{"compound": "La3Pt4Ge2", "space_group": "No. 12", "method": "HSE06", "remark": "doubtful: it includes the strain energy of another functional's geometry", "formation energy [eV per atom]": -1.18}
{"compound": "SrLaAgSe3", "space_group": "No. 11", "system": "(001) surface plane, t_film = 9.7 Å", "method": "HISS+SOC", "calculated smallest direct gap [eV]": 2.379}
{"compound": "BaZrSn2O7", "space_group": "No. 5", "method": "DD-RSH-CAM", "calculated band gap [eV]": 5.56}
{"compound": "CuSn4", "space_group": "No. 125", "system": "(100) surface plane, t_film = 9.4 Å", "method": "r²SCAN", "density of states within about 0.2 eV of the Fermi level [states/eV per atom]": 0.473}
{"compound": "Ga8Al2AsPSb8", "space_group": "No. 8", "method": "r²SCAN", "density of states within about 0.4 eV of the Fermi level [states/eV per atom]": 0.044, "energy of mixing from Ga4AlAsSb4 and Ga4AlPSb4 in the R3m structure [meV/atom]": -0.350}
{"compound": "MnPdP", "space_group": "No. 129", "method": "r²SCAN", "lattice constant a [Å]": 3.674, "lattice constant c [Å]": 5.919, "density [g/cm³]": 7.994, "mean distance to the nearest neighbour [Å]": 2.301, "shortest distance between two atoms [Å]": 2.290}
{"compound": "Mg4In5Ga", "space_group": "No. 123", "system": "(101) surface plane, t_film = 12.8 Å", "method": "LDA", "remark": "doubtful: the cells may differ in a second way, such as a distortion that only some of them made, so their differences needn't come from the stated change", "density of states within about 0.2 eV of the Fermi level [states/eV per atom]": 0.462}
{"compound": "BaNiGe", "space_group": "No. 62", "system": "(100) surface plane, t_film = 5.9 Å", "method": "optB88-vdW", "work function [eV]": 2.17}
{"compound": "CoNi2", "space_group": "No. 141", "system": "(001) surface plane, t_film = 15.5 Å", "method": "r²SCAN", "work function [eV]": 4.65}
{"compound": "Cu2GeSe3 (copper germanium selenide)", "space_group": "No. 9", "method": "TM", "remark": "doubtful: it includes the strain energy of another functional's geometry", "formation energy [eV per atom]": -0.15, "measured": "formation enthalpy = -173.9 kJ/mol (powder, 298 K, EMF with a solid Cu+ electrolyte)"}
{"compound": "Zn2ZrF8", "space_group": "C2/m", "system": "(110) surface, 11.2 Å film", "method": "vdW-DF3-opt2", "ionization energy [eV]": 8.88}
{"compound": "ZrCu4Al8", "space_group": "No. 12", "system": "Zn_Al defect (12-fold site), 1 of 16 replaced", "method": "r²SCAN+D3(BJ)", "remark": "doubtful: it includes the strain energy of another functional's geometry", "substitution energy [eV]": -0.23}
{"compound": "Nb8N", "space_group": "No. 136", "system": "Ta_Nb defect (14-fold site), 1 of 32 replaced", "method": "r²SCAN", "density of states within about 0.4 eV of the Fermi level [states/eV per atom]": 0.864}
{"compound": "LaPb", "space_group": "I41/amd", "system": "(001) surface, 11.0 Å film", "method": "r²SCAN", "surface energy [J/m²]": 0.52}
{"compound": "Bi2Sb2S3", "space_group": "No. 166", "system": "V_S⁰ defect (6-fold site), 28-atom cell, μi = μi(pure element)", "method": "r²SCAN+D3(BJ)", "formation energy [eV]": 2.45}
{"compound": "SiO2 (silicon dioxide)", "space_group": "No. 12", "method": "HSE06", "calculated widest gap near the Fermi level [eV]": 7.337, "calculated gap between filled and empty levels [eV]": 7.337, "measured": "SiO2 (phase not stated): band gap = 9.0 eV (300 K)"}